Al$_7$Ta$_{16}$NbO$_{48}$ in Cmmm, no. 65; r²SCAN; bulk modulus: 257 GPa
Ag in P4$_1$32, no. 213; r²SCAN+rVV10; D$_{calc}$: 10.28 g/cc; E$_{hull}$ (compound itself excluded from the hull): 59 meV/atom; crystal binding energy relative to isolated atoms: 3.11 eV atom⁻¹; N(E$_F$): 0.29 per eV per atom; vs expt.: Ag (Fm-3m): density 10490 kg/m³ (>99% pure), cohesive energy 68 kcal/mol (at 0 K)
RbW$_2$O$_4$F$_5$ in C2/m, no. 12, (100) slab, atoms: as cut; r²SCAN+rVV10; semilocal ionisation potential IP = E$_{vac}$ − E$_V$: 9.33 eV; EA (semi-local DFT): 6.03 eV
La$_2$MgO$_2$Se$_2$ in P4$_2$/nmc, no. 137; r²SCAN+rVV10; bulk modulus: 71 GPa
CaCdO$_2$ in I4$_1$/amd, no. 141, (100) slab; r²SCAN; surface energy σ: 0.76 J m⁻²
W$_2$MoGeSi$_5$ in I4mm, no. 107, H interstitial; r²SCAN (remark: in a cell of 36 atoms); E$_{bind}$ (single H interstitial): -1.38 eV; lattice volume expansion due to a single hydrogen interstitial: 3.1 Å^3
KNaCuP in Pmma, no. 51; r²SCANh; atomic volume: 23.0 Å³ per atom
Fe3GaSb in P-6m2; r²SCAN; net magnetic moment μ: 1.44 Bohr magnetons per atom
ZnBe$_2$Se$_3$ in Imm2, no. 44; r²SCAN+rVV10; atomic volume: 18.7 Å³ per atom
BaCuB$_2$O$_5$ in C2, no. 5; r²SCAN; bulk modulus: 62 GPa
Cu16Al16Si4O41 in Cm; r²SCAN+U+rVV10; energy barrier for interlayer sliding: 2.68 meV/Å²; barrier height for layer gliding (at the higher-barrier gap where there are two): 2.68 meV/Å²
Ba2CuScO3Te in P4/nmm, (001) surface; r²SCAN+rVV10; semilocal ionisation potential IP = E$_{vac}$ − E$_V$: 2.05 eV; EA (semi-local DFT): 0.62 eV
Sc$_{13}$Ge$_{16}$ in Cmcm, no. 63; a learned potential, on slabs that it relaxed and DFT didn't; ⟨γ⟩_Wulff (MLIP-relaxed slabs, not DFT-relaxed): 1.04 J m⁻²; percentage area of the dominant form in the equilibrium habit, from slabs optimised with a machine-learned interatomic potential and not DFT: 50 %; equilibrium crystal shape (ECS) flatness (slabs relaxed by ML potential, not DFT): 1.47; elongation of the Wulff construction from slabs optimized with a machine learning interatomic potential but not with DFT: 1.12; Wulff shape sphericity (MLIP-relaxed slabs, no DFT relaxation): 0.85
Ti$_6$V$_2$C$_3$N$_4$ in I4/mmm, no. 139; r²SCAN; maximum on-site magnetic moment: 1.21 μB; J$_s$: 0.00 T; absolute spin polarisation at the Fermi level: 0.00 %; energy gain of the FM state over the most stable alternative spin configuration: -131 meV per magnetic atom
Rb$_4$MgO$_3$ in P$\bar{1}$, no. 2; r²SCAN+rVV10; formation energy: -1.58 eV atom⁻¹
PbBi in Cmcm; r²SCAN+rVV10; D$_{calc}$: 10.52 g/cc; E$_{hull}$ (compound itself excluded from the hull): 55 meV/atom; crystal binding energy relative to isolated atoms: 2.77 eV atom⁻¹; N(E$_F$): 0.55 per eV per atom
Cu$_2$Ni$_3$Mo$_2$O$_{10}$ in R$\bar{3}$m, no. 166; r²SCAN+U; modulus of rigidity (G): 25 GPa; modulus of elasticity: 67 GPa
ScHfCo$_6$B$_4$ in Pmmm, no. 47; r²SCAN; bulk modulus: 252 GPa
Ca$_2$Sb$_2$O$_5$ in P2$_1$/m, no. 11; HSE; calculated min. direct gap: 3.68 eV; calculated E$_g$ (with SOC): 3.41 eV
Pt$_2$ZrAl in P6$_3$/mmc, no. 194, (10$\bar{1}$1) slab; r²SCAN; work function Φ: 3.69 eV
CaCu$_2$HfO$_4$ in Pnnm, no. 58; r²SCAN; formation energy: -2.41 eV atom⁻¹
Mg2Pt3B in P4332; r²SCAN; net magnetic moment μ: 0.00 Bohr magnetons per atom
Sc$_3$Ti$_2$Ge$_3$ in Cmcm, no. 63; r²SCAN (remark: the magnetic order is undecided); net magnetic moment μ: 0.25 Bohr magnetons per atom
W$_3$Al in Pm$\bar{3}$n, no. 223, (111) slab; r²SCAN; work function Φ: 4.35 eV
TlBaCaY(C$_2$O$_4$)$_4$·8H$_2$O in C2, no. 5; r²SCAN+rVV10; atomic volume: 11.2 Å³ per atom
Au$_2$MnAl in Fm$\bar{3}$m, no. 225; r²SCAN; maximum on-site magnetic moment: 4.10 μB; J$_s$: 0.75 T; absolute spin polarisation at the Fermi level: 31 %; energy gain of the FM state over the most stable alternative spin configuration: 5 meV per magnetic atom; vs expt.: saturation magnetisation 0.406 T (low temperature, T to 0 K)
FePSe in P2$_1$/c, no. 14; HSE; calculated VBM–CBM gap: 0.95 eV
InGaF$_4$ in Pnma, no. 62; r²SCAN; D$_{calc}$: 5.00 g/cc; E$_{hull}$ (compound itself excluded from the hull): -7 meV/atom; crystal binding energy relative to isolated atoms: 3.99 eV atom⁻¹
Sc$_6$Ti$_3$C$_7$ in P$\bar{3}$1m, no. 162; r²SCAN; bulk modulus: 142 GPa
chalcopyrite CuBS$_2$; B3LYP; calculated min. direct gap: 3.40 eV; D$_{calc}$: 3.89 g/cc; E$_{hull}$ (compound itself excluded from the hull): 63 meV/atom; vs expt.: band gap 3.61 eV (powder, UV-Vis diffuse reflectance)
Co$_8$Se$_3$S$_{13}$ in P1, no. 1; r²SCAN; atomic volume: 14.6 Å³ per atom
TaNi$_4$Zn in F$\bar{4}$3m, no. 216; r²SCAN; atomic volume: 12.0 Å³ per atom